At the rMS-RPBEl level, Si₇C [No. 115] (under 15 GPa) shows an average volume per atom of 15.7 Å3/atom.
At the DFT-r2SCAN level, Hf2Zr4Ni5Ru [I4mm] shows an average volume per atom of 16.3 Å3/atom.
According to DFT-HSE06, Mg₅ZnS₂Te₄ [No. 156] has an average volume per atom of 29.1 Å3/atom.
At the EAM (force field) level, TaNi [P4/nmm] shows an average volume per atom of 14.2 Å3/atom.
According to DFT-r2SCAN, HfNb₂WP₄ [No. 25] has an average volume per atom of 16.0 Å3/atom.
According to DFT-HSE06, Cu3Ga [Fm-3m] has an average volume per atom of 12.6 Å3/atom.
At the DFT-HSE06 level, La₂Ir₂Ni [No. 71] (ε_biax = +3% in the (001) plane) shows an average volume per atom of 21.6 Å3/atom.
According to HSE06+D3(BJ), Re₂MoS₃Se₂Te [No. 8] has an average volume per atom of 18.7 Å3/atom.
At the PET-MAD-S 1.6 (machine-learned potential) level, Na2InGaSe4 [I-4] shows an average volume per atom of 28.4 Å3/atom.
At the DFT-r2SCAN level, Hg₂Tl₄Cl₃F [No. 21] shows an average volume per atom of 33.0 Å3/atom.
According to DFT-r2SCAN, YScAl₄ [No. 216] has an average volume per atom of 19.1 Å3/atom.
At the DFT-PBEsol level, SnTaNbO₆ [No. 8] (ε_biax = +1% in the (001) plane) shows an average volume per atom of 14.5 Å3/atom.
At the MACE-MPA-0 (machine-learned potential) level, PbAl₂O₄ [No. 182] shows an average volume per atom of 14.6 Å3/atom. Measurements on PbAl2O4 (P1) find a volume of 14.14 Å³/atom (diffraction).
At the BEEF-vdW level, KInS3 [Cmc21] shows an average volume per atom of 28.6 Å3/atom.
At the MACE-MPA-0 (machine-learned potential) level, SrPb4Se2S3 [Immm] shows an average volume per atom of 28.7 Å3/atom.
According to revTPSS, ScAlRu₂ [No. 225] has an average volume per atom of 14.7 Å3/atom.